tantalum oxide Ta6O [C2/m, no. 12], -2.4% (001) biaxial strain by r²SCAN -> longest Ta bond length in the first coordination shell 2.235 Å, out-of-plane strain ε⊥ for the (001) orientation 2.451 %
MgHfZn4 [P6/mmm] by PET-OMAD-S (machine-learned potential) -> cell volume per atom 16.3 Å^3/atom
intermetallic TiAuAl [F-43m, no. 216], fixed HfAuAl cell by HSE06 -> calculated lowest direct bandgap 1.169 eV
intermetallic PtPd2 [Cmcm, no. 63], uniaxial [001] strain of -4.5% by HSE06 (remark: without LO-TO splitting) -> ω_max(Γ) 215 cm-1
YNi2Si2 [I4/mmm], -2% biaxial strain in the (110) plane by GGA-PBEsol -> cell volume per atom 14.3 Å^3/atom [measured: unstrained YNi2Si2 (I4/mmm): volume 14.97 Å³/atom (diffraction)]
B19 VPt [Pmma] by r²SCAN -> lattice parameter along the a axis 4.383 Å, b-axis lattice constant 2.683 Å, c-axis length 4.779 Å, mass per unit volume 14.54 g/cm³, mean NN distance 2.666 Å, smallest separation between any platinum atom and another atom 2.666 Å [measured: a = 4.413, b = 2.693, c = 4.767 Å (X-ray powder diffraction, on the paper's own axes)]
HfZrO4 [C2/m] by rev-vdW-DF2 -> calculated lowest direct bandgap 4.318 eV
wurtzite-kesterite Cu2ZnSiS4, uniaxial [100] strain of -1% by GGA-PBEsol -> calculated lowest direct bandgap 1.696 eV [measured: unstrained Cu2ZnSiS4 (wurtz-stannite, Pmn21): smallest direct gap 3.48 eV (single crystal, E parallel to c, extrapolated to 0 K, piezoreflectance)]